Calculated properties

| Formula | Space group | Theory | Result | expt. |
|---|---|---|---|---|
| WMoRuIr5 | Pmm2 | mBEEF | DOS within ~0.2 eV of E_F 0.589 states/eV per atom | - |
| Cr3Si-type Ti3Pt | - | SevenNet-l3i5 (machine-learned potential) | volume 16.0 A^3/atom | volume = 15.91 Å³/atom (diffraction) |